Calculated properties

Task: estimate the rigid-ion Morse (force field) result for Fe2O3 (ferric oxide) in #167 ((0001) plane strained biaxially by +2%).
Answer: volume 10 Å³ per atom
In the lab, unstrained Fe2O3 (C2/c) shows a volume of 10.07 Å³/atom (293 K, diffraction).